Calculated properties

When lithium metasilicate (Li₂SiO₃) [Cmc2₁] is calculated with HSE06@PBE, the calculated widest gap near the Fermi level is 7.178 eV and the calculated gap between filled and empty levels is 7.178 eV. When Mg_{Bi} in SrBi₂O₆ [P3̄1m] (1 in 6) is calculated with HSE06 hybrid DFT, the calculated widest gap near the Fermi level is 2.026 eV, the calculated gap between filled and empty levels is 2.026 eV, the net spin moment of the cell is 3 μB and the largest spin moment on one atom is 0.480 μB. In experiments on undoped SrBi2O6 (P-31m), the optical gap is 1.93 eV (diffuse reflectance). We ran mBEEF on neutral V_{N} (site 3 of 8) in InAl₇N₈ [Pm] (32-atom cell) (remark: doubtful: the moment doesn't fit the electron count, so bands are partly filled on this k-mesh) and found that its calculated widest gap near the Fermi level is 2.334 eV and its calculated gap between filled and empty levels is 0.000 eV. We ran HSE06 hybrid DFT on I_{Te} in BeZn₃Te₄ [P4̄3m] (1 in 16) and found that its calculated widest gap near the Fermi level is 2.542 eV and its calculated gap between filled and empty levels is 0.000 eV. We ran HSE06 hybrid DFT on C_{S} (site 4 of 5) in 15R-zinc sulphide (20% C) (remark: doubtful: the moment doesn't fit the electron count, so bands are partly filled on this k-mesh) and found that its calculated widest gap near the Fermi level is 1.257 eV, its calculated gap between filled and empty levels is 0.000 eV, its net spin moment of the cell is 0.889 μB and its largest spin moment on one atom is 0.309 μB. In the lab, undoped ZnS (sphalerite, F-43m) shows a band gap of 3.7 eV (0 K). When S_{O} (next to 2 Ta) in calcium pyrotantalate (Ca₂Ta₂O₇) [Fd3̄m] (1 in 28) is calculated with HSE06 hybrid DFT, the calculated widest gap near the Fermi level is 3.217 eV and the calculated gap between filled and empty levels is 3.217 eV. When neutral V_{N} (next to 3 Si) in GeSi₅N₈ [I4̄] (28-atom cell) is calculated with DD-r2SCANH (remark: doubtful), the calculated widest gap near the Fermi level is 2.033 eV. When neutral V_{I} (next to 1 Cl and 1 I) in iodine chloride (ICl) [Cm] (32-atom cell) is calculated with HSE06+D3(BJ), the calculated widest gap near the Fermi level is 2.376 eV, the net spin moment of the cell is 1 μB and the largest spin moment on one atom is 0.154 μB. We ran HISS on Au_{Ag} (site 1 of 2) in Ag₂InAlTe₄ [I4̄] (1 in 10) and found that its calculated widest gap near the Fermi level is 1.831 eV and its calculated gap between filled and empty levels is 1.831 eV. We ran B3LYP on Sb_{Si} in Ba₂CuSi₂O₇ [P4̄2₁m] (1 in 8) (remark: doubtful) and found that its calculated widest gap near the Fermi level is 1.839 eV. We ran DFT (PBEsol) on F_{O} in rutile germania (6.25% F) and found that its calculated widest gap near the Fermi level is 0.888 eV and its calculated gap between filled and empty levels is 0.000 eV. Experimentally, undoped GeO2 (rutile, P42/mnm) has a band gap of 4.68 eV. We ran DFT (PBEsol) on MgS [F-43m] and found that its calculated widest gap near the Fermi level is 3.319 eV and its calculated gap between filled and empty levels is 3.319 eV. We ran mTASK on neutral V_{As} in zinc diarsenide (ZnAs₂) [I4₁22] (24-atom cell) and found that its calculated widest gap near the Fermi level is 1.177 eV and its calculated gap between filled and empty levels is 0.000 eV. When undoped ZnAs2 (monoclinic, P21/c) is measured, the band gap is 1.05 eV (exciton optical spectroscopy). We ran DFT (PBEsol) on a neutral O vacancy (next to 1 Ga and 1 Si) in CuGaSiO4 [I212121] (28-atom cell) and found that its calculated widest gap near the Fermi level is 0.869 eV and its calculated gap between filled and empty levels is 0.869 eV. When HfPb11O16 [C222] is calculated with DD-RSH-CAM+SOC, the calculated widest gap near the Fermi level is 2.905 eV and the calculated gap between filled and empty levels is 2.905 eV. We ran DD-PBE0 on C_{Ge} (site 1 of 11) in Ge₁₁Si₅ [P1] (1 in 44) and found that its calculated widest gap near the Fermi level is 0.729 eV and its calculated gap between filled and empty levels is 0.729 eV. We ran r2SCAN+D3(BJ) on P_{Te} (site 4 of 4) in HgZn₇S₄Te₄ [P3m1] (1 in 12) and found that its calculated widest gap near the Fermi level is 0.261 eV and its calculated gap between filled and empty levels is 0.000 eV. When B1 lead(II) selenide is calculated with HSE06 hybrid DFT, the calculated widest gap near the Fermi level is 0.790 eV and the calculated gap between filled and empty levels is 0.790 eV. In the lab, it shows a band gap of 0.26 eV (295 K, optical absorption edge). We ran HISS on Co_{Cr} in a sheet of CrPS₃Te (1 in 6) and found that its calculated widest gap near the Fermi level is 2.373 eV, its calculated gap between filled and empty levels is 2.373 eV, its net spin moment of the cell is 15 μB and its largest spin moment on one atom is 3.062 μB. We ran DSH+SOC on S_{Se} (next to 4 Zn) in CdZn₂Se₂Te [Cm] (1 in 12) and found that its calculated widest gap near the Fermi level is 2.101 eV and its calculated gap between filled and empty levels is 2.101 eV. When N_{S} (3-fold site) in TlCuHfS₃ [Cmcm] (1 in 18) is calculated with HSE06 hybrid DFT, the calculated widest gap near the Fermi level is 1.626 eV and the calculated gap between filled and empty levels is 0.000 eV. We ran HSE06 hybrid DFT on Ni_{C} in Si₂CN₄ [Aea2] (25% Ni) and found that its calculated widest gap near the Fermi level is 2.884 eV and its calculated gap between filled and empty levels is 2.449 eV. We ran mTASK on C_{N} in Ga₂NP [P4̄m2] (1 in 8) and found that its calculated widest gap near the Fermi level is 1.249 eV and its calculated gap between filled and empty levels is 0.000 eV. We ran HISS on BaGa [R3̄m] (remark: doubtful) and found that its calculated widest gap near the Fermi level is 0.309 eV and its calculated gap between filled and empty levels is 0.309 eV.